Computed values

Task: estimate the GGA-PBE result for FePt2Ni (Pmmm).
Answer: density of states within about 0.2 eV of the Fermi level 1.039 states/eV per atom, mean Fermi velocity 3.061 10⁵ m/s, spin polarisation near the Fermi level -50.68 % and largest spin moment on one atom 3.107 μB

Task: estimate the MACE-MPA-0 (machine-learned potential) result for BaBe3O4 (P-62c).
Answer: energy of formation -2.83 eV/atom

Q: What does r²SCAN give for monoclinic GaAlN₂ (#8) (Cm order with 56% unlike pairs)?
A: The calculated band gap is 3.43 eV.

Q: What does GGA-PBE give for Ti2MoRu (P2/m)?
A: The density of states within about 0.2 eV of the Fermi level is 1.097 states/eV per atom and the mean Fermi velocity is 3.549 10⁵ m/s.

Q: What does HSE06@PBE give for monoclinic Li₂TaNbO₆ (#5) (+1.5% biaxial strain in the (001) plane)?
A: The calculated smallest direct gap is 5.821 eV.

Task: estimate the GGA-PBEsol result for orthorhombic MnPdCoCu₅ (#25).
Answer: energy of formation 0.06 eV/atom

Q: What does GW (G₀W₀@PBE) give for hexagonal GeSiC₂ (#186) (on the lattice of SnSiC2)?
A: The calculated smallest direct gap is 3.301 eV.

Q: What does rev-vdW-DF2 give for trigonal HfMoS₂Te₂ (#156) (-0.8% biaxial strain in the (0001) plane)?
A: The volume is 23.1 Å³/atom.

In the lab, MoSSe (P3m1) shows an optical gap of 1.68 eV (film, 1 layer, photoluminescence).
Task: estimate the GW (G₀W₀@PBE) result for hexagonal MoSSe (#187) (-1.5% uniaxial strain along [11-20], other dimensions held).
Answer: calculated band gap 1.15 eV

Task: estimate the CHGNet 0.3.0 (machine-learned potential) result for cubic VZr (#221) (remark: not the ground state).
Answer: shear modulus (Hill average) 24.69 GPa, Young's modulus (Hill average) 69.98 GPa, elastic constant C11 175.2 GPa, elastic constant C12 123.6 GPa, elastic constant C44 23.96 GPa and Poisson's ratio (Hill average) 0.417

Q: What does MACE-MPA-0 (machine-learned potential) give for B2 YRh (Pm-3m)?
A: The bulk modulus is 108 GPa.

Q: What does LDA give for CsCl-type TiRu?
A: The density of states within about 0.2 eV of the Fermi level is 0.262 states/eV per atom, the mean Fermi velocity is 7.491 10⁵ m/s, the shear modulus (Hill average) is 118.4 GPa, the Young's modulus (Hill average) is 306.6 GPa, the elastic constant C11 is 470.1 GPa and the elastic constant C12 is 138.4 GPa.

Q: What does PET-OMat-S (machine-learned potential) give for orthorhombic Ga₃AlP₂Sb₂ (#42)?
A: The bulk modulus is 57 GPa.

Q: What does rev-vdW-DF2 give for rhombohedral MnPbCl₆ (#146)?
A: The energy of formation is -1.11 eV/atom.

Task: estimate the SCAN result for SnSiO4 (Ima2) (remark: doubtful: it includes the strain energy of another functional's geometry).
Answer: energy of formation -2.18 eV/atom

Q: What does GGA-PBE give for orthorhombic Pb₃SSeTe (#44)?
A: The energy of formation is -0.33 eV/atom.

Q: What does rSCAN give for monoclinic WNb₅ (#10)?
A: The density of states within about 0.2 eV of the Fermi level is 1.161 states/eV per atom.

Q: What does PET-MAD-S 1.6 (machine-learned potential) give for trigonal Ga₂AlNAs₂ (#156)?
A: The bulk modulus is 90 GPa.

Task: estimate the GFN1-xTB (tight binding) result for tetragonal Sn₃Si (#115) (+0.8% uniaxial strain along [110]).
Answer: volume 30.7 Å³/atom

Task: estimate the GGA-PBEsol result for C54 TiGe₂ (#70) (-2.25% biaxial strain in the (001) plane, other dimensions held).
Answer: density of states within about 0.2 eV of the Fermi level 0.360 states/eV per atom, energy relative to the unstrained cell 16.35 meV/atom and mean in-plane stress, positive in tension -7.295 GPa

Task: estimate the PET-OMAD-S (machine-learned potential) result for trigonal SnSi₃C₄ (#156).
Answer: volume 11.7 Å³/atom

Task: estimate the GGA-PBEsol result for SnSiGeO6 (P1) (+2.4% biaxial strain in the (010) plane).
Answer: energy relative to the unstrained cell 2.284 meV/atom and mean in-plane stress, positive in tension 1.251 GPa

Q: What does GGA-PBE give for orthorhombic CdZnSnO₄ (#51) (+1.6% biaxial strain in the (001) plane)?
A: The volume is 13.6 Å³/atom.

Q: What does PBE0@PBE give for monoclinic In₂Ga₃Al₃N₈ (#6) (+0.5% biaxial strain in the (100) plane)?
A: The calculated band gap is 3.31 eV.